{"compound": "RbV2O6H", "space_group": "C2/c", "method": "DFT-r2SCAN", "volume [A^3/atom]": 18.0}
{"compound": "orthorhombic Yb2NaF7", "space_group": "Cmm2", "method": "DFT-r2SCAN", "volume [A^3/atom]": 16.9}
{"compound": "orthorhombic GaScSr2S5", "space_group": "Cmc21", "method": "DFT-r2SCAN", "volume [A^3/atom]": 22.9}
{"compound": "triclinic Cr3Co3Sb2O16", "space_group": "P1", "method": "r²SCAN+U", "volume [A^3/atom]": 10.7}
{"compound": "monoclinic Co3GeSe5", "space_group": "P2/m", "method": "DFT-r2SCAN", "volume [A^3/atom]": 16.7}
{"compound": "tetragonal GaZr", "space_group": "I41/amd", "method": "DFT-r2SCAN", "volume [A^3/atom]": 19.2, "experiment": "volume = 19.20 Å³/atom (diffraction)"}
{"compound": "monoclinic Hf2LiK3S6", "space_group": "C2/m", "method": "DFT-r2SCAN", "volume [A^3/atom]": 23.0}
{"compound": "monoclinic EuC2", "space_group": "C2/c", "method": "DFT-r2SCAN", "volume [A^3/atom]": 16.9, "experiment": "volume = 18.70 Å³/atom (298 K, diffraction)"}
{"compound": "orthorhombic ScMnTlSe3", "space_group": "Cmcm", "method": "r²SCAN+rVV10", "volume [A^3/atom]": 24.8}
{"compound": "hexagonal AgGdSi", "space_group": "P-62m", "method": "DFT-r2SCAN", "volume [A^3/atom]": 20.4}
{"compound": "monoclinic Ga3Ta2Hf4C3", "space_group": "C2/c", "method": "DFT-r2SCAN", "volume [A^3/atom]": 15.4}
{"compound": "Sr2Ag4In5", "space_group": "Fmmm", "method": "DFT-r2SCAN", "volume [A^3/atom]": 25.5}